Simulation summary

GaAl<sub>5</sub>P<sub>5</sub>As (Cm), under biaxial strain of +2% in the (001) plane, other dimensions fixed by r2SCAN meta-GGA -> theoretical band gap 1.83 eV
Ti<sub>2</sub>ZnN MAX phase, uniaxial [1-100] strain of -2.4% by MS0 -> theoretical band gap 0.00 eV
Cd<sub>4</sub>S<sub>3</sub>O (P-43m) by DFT (PBEsol) -> theoretical band gap 0.31 eV
FeB2 (Pnma) by PBE0 -> theoretical band gap 1.84 eV
BN (Fmm2), +4.5% shear strain between [001] and [100] by rSCAN -> theoretical band gap 3.95 eV [measured: unstrained BN (phase not stated): band gap 6.4 eV (300 K, indirect)]
ordered In<sub>0.5</sub>Al<sub>0.5</sub>N (P3m1) by DD-r2SCANH -> theoretical band gap 2.41 eV [measured: In0.5Al0.5N (alloy, wurtzite, P63mc): optical gap 2.56 eV (film, sputtered on sapphire, degenerate n-type 10^20-10^21 cm-3, Burstein-Moss shifted)]
KAgSiF<sub>6</sub> (P312), at the lattice parameters of RbAgSiF<sub>6</sub> by HISS -> theoretical band gap 6.30 eV
ordered SrSe<sub>0.8</sub>Te<sub>0.2</sub> (Immm) by r2SCAN0 -> theoretical band gap 3.71 eV
Na<sub>3</sub>VH<sub>6</sub> (R-3) by DFT-LDA -> theoretical band gap 0.00 eV
RbCsMgBr<sub>2</sub>Cl<sub>2</sub> (I4mm) by LDA (VWN) -> theoretical band gap 3.93 eV
marcasite-type osmium diphosphide by r2SCAN meta-GGA -> theoretical band gap 0.90 eV [measured: optical gap 1.2 eV (at 300 K, by optical reflectance, on a polycrystal)]
strontium scandate (SrSc<sub>2</sub>O<sub>4</sub>) (Ama2), under biaxial strain of +1% in the (010) plane, other dimensions fixed by HSE06 hybrid DFT -> theoretical band gap 4.91 eV
ordered Rb<sub>2</sub>Te<sub>0.5</sub>Se<sub>0.5</sub> (P4/mmm) by r2SCAN meta-GGA -> theoretical band gap 2.18 eV
CuPd<sub>2</sub>Sn (Fm-3m), at the lattice parameters of HfPd<sub>2</sub>Sn by HSE06 hybrid DFT -> theoretical band gap 0.00 eV
AgCu<sub>2</sub>InSe<sub>4</sub> (I-42m) by PBEsol+DMFT -> theoretical band gap 0.00 eV
Ti<sub>4</sub>CN<sub>2</sub> (I4/mmm) by HSE06 hybrid DFT -> theoretical band gap 0.00 eV
Mg<sub>2</sub>Y<sub>3</sub>Sc (P4/mmm), uniaxial [100] strain of +3% by HSE06 hybrid DFT -> theoretical band gap 0.00 eV
Cs4ZnP2 (R-3m), +1.6% biaxial strain in the (0001) plane, other dimensions held by HSE06 hybrid DFT -> theoretical band gap 1.40 eV
SrAu<sub>3</sub>Zn<sub>2</sub> (P6/mmm) by HSE06 hybrid DFT -> theoretical band gap 0.00 eV
Ag<sub>2</sub>In (Cmcm), under biaxial strain of +1.5% in the (001) plane, other dimensions fixed by HSE06 hybrid DFT -> theoretical band gap 0.00 eV
CaMgAl (P-62m) by HSE06 hybrid DFT -> theoretical band gap 0.00 eV
zinc-blende cadmium selenide by HSE06 hybrid DFT -> theoretical band gap 1.53 eV [measured: band gap 1.7 eV (sphalerite, 300 K, direct)]
ordered Sc<sub>0.375</sub>In<sub>0.375</sub>Ga<sub>0.25</sub>N (P2/m), under biaxial strain of +2.4% in the (010) plane, other dimensions fixed by DD-r2SCANH -> theoretical band gap 2.06 eV
ordered In<sub>0.5</sub>Al<sub>0.5</sub>P<sub>0.75</sub>As<sub>0.25</sub> (R3m), uniaxial [0001] strain of +2% by mBEEF -> theoretical band gap 1.33 eV